Calculated properties

| Formula | Symmetry | System | observed | Functional | Remark | Result |
|---|---|---|---|---|---|---|
| wolframite-type NiMoO4 | P2/c | -2% biaxial strain in the (001) plane | unstrained NiMoO4 (P2/c): highest zone-centre phonon = 852 cm⁻¹ (polycrystal, 295 K, Raman spectroscopy) | MACE-MPA-0+D3(BJ) (machine-learned potential) | not the ground state; without LO-TO splitting | highest zone-center phonon frequency 836 cm⁻¹ |
| Li6PO5I | No. 216 | - | - | SOGGA | - | shear modulus (Hill average) 36.77 GPa; Young's modulus (Hill average) 92.04 GPa; elastic constant C11 106.5 GPa; elastic constant C12 39.37 GPa; elastic constant C44 39.06 GPa |
| Ti2NiAl3 | No. 166 | - | - | r²SCAN | - | formation energy -0.5 eV per atom |
| Ca5Mg | No. 187 | - | - | PBEsol | - | resistivity times mean free path, ρλ (along c) 15.07 10⁻¹⁶ Ω m² |
| Ti3Fe2Ni | No. 123 | - | - | AM05 | - | theoretical band gap 0.0 eV |
| BeZnCdTe3 | No. 9 | - | - | LDA | doubtful: it includes the strain energy of another functional's geometry | energy of mixing from BeCd2Te3 and BeZn2Te3 in the Cc structure 2.708 meV/atom |
| In5GaAs2P4 | No. 5 | - | - | r²SCAN | - | lowest optical phonon at the zone centre (negative if imaginary) 61.96 cm⁻¹ |
| CsCaIrH6 | F-43m | - | - | AK13 | - | mean electron effective mass 1.98 electron masses |
| HfPdSi | No. 62 | - | - | r²SCAN | - | formation energy -1.0 eV per atom |
| BaPt2Al2 | No. 139 | keeping the BaPt2Zn2 lattice | - | AM05 | - | theoretical band gap 0.0 eV |
| Rh3PtAl4 | No. 47 | external pressure of 3 GPa | - | HSE06 | - | lowest optical phonon at the zone centre (negative if imaginary) 100.1 cm⁻¹ |
| SrZnNBr | No. 166 | - | - | r²SCAN+D3(BJ) | doubtful | hole mass (harmonic mean over directions) 4.460 m_e |
| Ru2AgNi | No. 99 | - | - | LDA | - | density of states within about 0.2 eV of the Fermi level 1.108 states/eV per atom; mean Fermi velocity 3.414 10⁵ m/s |
| AgAlO2 | P63/mmc | -1.5% biaxial strain in the (11-20) plane | unstrained AgAlO2 (P63/mmc): a = 2.896, c = 12.219 Å (structure determination) | r²SCAN | - | lattice constant a 2.853 Å; lattice constant c 12.08 Å; density 6.434 g/cm³; mean distance to the nearest neighbour 1.936 Å; shortest distance from Al to its first shell of neighbours 1.889 Å; longest distance from Al to its first shell of neighbours 1.914 Å |
| TaMoAs2 | No. 44 | (100) in-plane biaxial strain of +2%, no out-of-plane cell relaxation | - | r²SCAN | - | theoretical band gap 0.0 eV |
| ZrTaGe2Si2 | C2/m | - | - | PBEsol | - | longitudinal speed of sound in a polycrystal 5.619 km/s; transverse speed of sound in a polycrystal 3.322 km/s; elastic Debye temperature 433.3 K |
| YNbN2 | No. 166 | - | - | optB88-vdW | - | volume 12 Å³ per atom |
| BaCaZn2Ge2 | No. 164 | - | - | HSE06 | - | formation energy -0.6 eV per atom |
| Sn2SiGeSe6 | No. 4 | - | - | mTASK | - | hole mass (harmonic mean over directions) 0.678 m_e |
| MgY3S | No. 221 | - | - | LDA | - | density of states within about 0.2 eV of the Fermi level 0.870 states/eV per atom |
| CuAuSn | No. 216 | - | - | PBEsol | without LO-TO splitting | highest zone-center phonon frequency 189 cm⁻¹ |
| Hf2CrMn3 | No. 166 | - | - | r²SCAN+rVV10 | doubtful | net magnetic moment 0.6 μB per atom |
| La2PtNiZn4 | Amm2 | - | - | PBEsol | without LO-TO splitting | highest zone-center phonon frequency 188 cm⁻¹ |
| MgO | P42/mnm | -1% uniaxial strain along [110] | - | r²SCAN | doubtful: differences from other cells or methods may come from unequal k-meshes, smearings or other settings | lowest optical phonon at the zone centre (negative if imaginary) 126.2 cm⁻¹ |